Computed values

## AsS in C2/m, #12
r2SCAN+D3(BJ) results
density of states within about 0.2 eV of the Fermi energy: 0.060 states/eV per atom

## ordered Mg$_{0.25}$Hg$_{0.75}$Se$_{0.5}$Te$_{0.5}$ in P3m1, #156
DFT (r2SCAN) results
mass per unit volume: 6.711 g cm⁻³
nearest-neighbor distance averaged over all atoms: 2.725 Å
unit-cell parameter a: 4.496 Å
lattice parameter c: 14.69 Å
avg. NN distance at the Hg site (4 neighbors): 2.749 Å

## MnIrZn4 in C2/m, +0.5% uniaxial strain along [100]
PBEsol+DMFT results
computed bandgap energy: 0.0 eV

## C$_3$H$_4$I$_2$O$_2$ in P2$_1$/c, #14, at a pressure of 0.5 GPa
rVV10 results
mean atomic volume: 15 A^3/atom
observed: C3H4I2O2 (P21/c) at ambient pressure: volume = 16.35 Å³/atom (130 K, diffraction)